CuLuO3 (space group Pbcm, orthorhombic); MACE-MPA-0 (machine-learned potential); volume: 11.9 Å³ per atom
Ti3Pd13 (space group P-6m2); EAM (force field); volume: 15.5 Å³ per atom
PdCoS3 (space group R3c, rhombohedral); r²SCAN; volume: 15.8 Å³ per atom
Nb2O5 (space group P-1, triclinic); r²SCAN+D3(BJ) (remark: doubtful: a label or description may not fit the structure that was computed); volume: 13.0 Å³ per atom; vs measured: Nb2O5 (C2/c): volume = 11.91 Å³/atom (diffraction)
Sn3Ni4Sb (space group Cm, monoclinic); PBEsol; volume: 16.7 Å³ per atom
Sc6CoZn5 (space group Immm); PET-OMat-S (machine-learned potential); volume: 18.2 Å³ per atom
MgSn4S5 (space group I4/m); PBEsol; volume: 22.9 Å³ per atom
Fe3Co3Ni (space group I4mm), -1.2% biaxial strain in the (110) plane; SevenNet-l3i5 (machine-learned potential) (remark: doubtful: it relaxed to a cell whose proportions differ from the given one's by over 8%); volume: 11.3 Å³ per atom
C6H6S6 (space group P2_1/c, monoclinic), 6 GPa; r²SCAN+D3(BJ); volume: 10.8 Å³ per atom; vs measured: C6H6S6 (P21/c) at ambient pressure: volume = 14.51 Å³/atom (293 K, diffraction)
AlHf5 (space group P-62m, hexagonal); r²SCAN; volume: 21.0 Å³ per atom
AgIr8 (space group I4/mmm, tetragonal); GFN1-xTB (tight binding); volume: 15.8 Å³ per atom
InCsTe (space group Cmcm, orthorhombic); PBEsol; volume: 40.9 Å³ per atom
Ag3Ni4Co (space group P4mm, tetragonal), (100) plane strained biaxially by +3%; MACE-MPA-0 (machine-learned potential); volume: 13.9 Å³ per atom
Ta4Mo3Ir (space group Pmmm), +0.8% biaxial strain in the (001) plane; r²SCAN+SOC; volume: 16.6 Å³ per atom
AgTiSi2 (space group P4/nmm, tetragonal); PBEsol; volume: 14.9 Å³ per atom
CuKS (space group Cmcm, orthorhombic); PET-MAD-S 1.6 (machine-learned potential); volume: 21.5 Å³ per atom